Calculated properties

DFT-PBEsol run on trigonal CoAgSn2 (space group #164) finished: formation energy = -0.04 eV/atom
DFT-r2SCAN run on hexagonal ordered Zr0.5Ti0.5N (space group #187) finished: N(E) within ~0.2 eV of EF = 0.267 states/eV per atom, Fermi velocity averaged over the Fermi surface = 4.297 10⁵ m/s
DFT-r2SCAN run on rhombohedral MgLu2IrO6 (space group #148), at the lattice parameters of MgLu2CoO6 (remark: without LO-TO splitting) finished: highest-frequency Γ mode without LO–TO splitting = 797 cm^-1
HSE12 run on monoclinic Mg2Zn2SnSiO8 (space group #12) finished: cell volume per atom = 10.4 Å^3/atom
DFT-r2SCAN run on orthorhombic ZrIr2 (space group #65), at the lattice parameters of TiIr2 finished: lowest zone-center optical phonon frequency (negative if imaginary) = 113.4 cm^-1
DFT-HSE06 run on Cs3K2AgSb2 (space group R-3m), -3% biaxial strain in the (0001) plane finished: lattice strain perpendicular to the (0001) planes = 0.961 %
DFT-HSE06 run on trigonal Hf6N2O (space group #162), at 5 gigapascals finished: N(E) within ~0.2 eV of EF = 0.497 states/eV per atom
DFT (LDA) run on BaAgZn2Ga (space group Imm2), at 2 GPa finished: N(E) within ~0.2 eV of EF = 0.486 states/eV per atom
DFT-PBEsol run on monoclinic MgHg2ZnSeTe3 (space group #8) finished: cell volume per atom = 30.8 Å^3/atom
PET-MAD-S 1.6 (machine-learned potential) run on orthorhombic Ta5Pt3 (space group #65) finished: formation energy = -0.47 eV/atom
rev-vdW-DF2 run on orthorhombic MgAu3B (space group #38) (remark: doubtful: it includes the strain energy of another functional's geometry) finished: formation energy = 0.08 eV/atom
HSEsol run on cubic WIr7 (space group #225) finished: cell volume per atom = 13.9 Å^3/atom
DFT (LDA) run on Te (space group P3121), +3% shear strain between [0001] and [1-100] (remark: doubtful: it relaxed to a cell whose proportions differ from the given one's by over 8%; without LO-TO splitting) finished: highest-frequency Γ mode without LO–TO splitting = 128 cm^-1; vs experiment: unstrained Te (trigonal, P3121): highest zone-centre phonon 140 cm⁻¹ (300 K, Raman scattering)
GW (G0W0 from HSE06) run on monoclinic CaClI (space group #12), +3% strain along the [001] axis, no transverse cell relaxation finished: calculated lowest direct bandgap = 6.632 eV
DFT-HSE06 run on triclinic MgCdSi2SbP3 (space group #1) (remark: doubtful: it includes the strain energy of another functional's geometry) finished: mixing energy relative to MgCdSi2P4 and MgCdSi2Sb4 in the I-4 structure = 34.63 meV/atom
evGW@r2SCAN run on rhombohedral KBiSTe (space group #160) finished: calculated lowest direct bandgap = 2.414 eV
SevenNet-0 (machine-learned potential) run on orthorhombic NiAl2 (space group #58), at the lattice parameters of NiSi2 (remark: doubtful: it relaxed to a cell whose proportions differ from the given one's by over 8%) finished: largest normal-mode wavenumber at the simulation cell's Brillouin-zone center = 509.6 cm^-1
DFT-HSE06 run on orthorhombic BaAu2GeSe4 (space group #23), at the lattice parameters of BaAu2SiSe4 finished: calculated lowest direct bandgap = 1.231 eV
DD-RSH-CAM run on AgHgPSe4 (space group Pc) finished: calculated lowest direct bandgap = 2.086 eV
PET-MAD-S 1.6 (machine-learned potential) run on orthorhombic InGaBAs3 (space group #44) (remark: without LO-TO splitting) finished: highest-frequency Γ mode without LO–TO splitting = 571 cm^-1
DFT-r2SCAN run on trigonal ScTlSnBr6 (space group #149), uniaxial [1-100] strain of +0.75% finished: calculated lowest direct bandgap = 2.824 eV
DFT-PBEsol run on hexagonal Mo2Zn2C (space group #194) (remark: doubtful: the cell is unstable against strain in DFT) finished: elastic stiffness coefficient c11 = 206.1 GPa, elastic stiffness coefficient c12 = 52.41 GPa, elastic stiffness coefficient c13 = 102.3 GPa, elastic stiffness coefficient c33 = 220.5 GPa, elastic stiffness coefficient c44 = -156.2 GPa
DFT-PBEsol run on trigonal Mg2SnS3 (space group #164) (remark: without LO-TO splitting) finished: highest-frequency Γ mode without LO–TO splitting = 344 cm^-1
r2SCAN+rVV10 run on rhombohedral ScSnSbTe4 (space group #160), uniaxial [0001] strain of +1% finished: avg. transverse strain εT = -0.231 %
vdW-DF2 run on trigonal Ba2Au (space group #164), shear strain of +3% between the [11-20] and [0001] directions finished: lowest zone-center optical phonon frequency (negative if imaginary) = 56.27 cm^-1
PET-OMat-S (machine-learned potential) run on tetragonal CaSnTe2 (space group #123) finished: cell volume per atom = 33.0 Å^3/atom
r2SCAN-L run on trigonal Cs2LiGaCl6 (space group #164) finished: average electron effective mass = 0.89 m₀
DFT (LDA) run on Ba3In2As2P2 (space group C2) (remark: doubtful: it includes the strain energy of another functional's geometry) finished: mixing energy relative to Ba3In2P4 and Ba3In2As4 in the C2/c structure = 3.626 meV/atom
DFT-PBEsol run on Na2YBiTe3Se (space group Pm), -1% biaxial strain in the (010) plane finished: lowest zone-center optical phonon frequency (negative if imaginary) = 39.79 cm^-1, direction-averaged optical dielectric constant = 9.662, polarization-averaged long-wavelength refractive index = 3.108
DFT-PBEsol run on rhombohedral Pb3SnO6 (space group #148) (remark: without LO-TO splitting) finished: highest-frequency Γ mode without LO–TO splitting = 636 cm^-1
DFT-r2SCAN run on MnGa2SO3 (space group P1) (remark: not the ground state) finished: largest normal-mode wavenumber at the simulation cell's Brillouin-zone center = 689.8 cm^-1, mixing energy relative to MnGa2S4 and MnGa2O4 in the I-4 structure = 7.545 meV/atom
GW (G0W0 from r2SCAN) run on CsSbTe2 (space group R-3m) finished: calculated Eg = 1.26 eV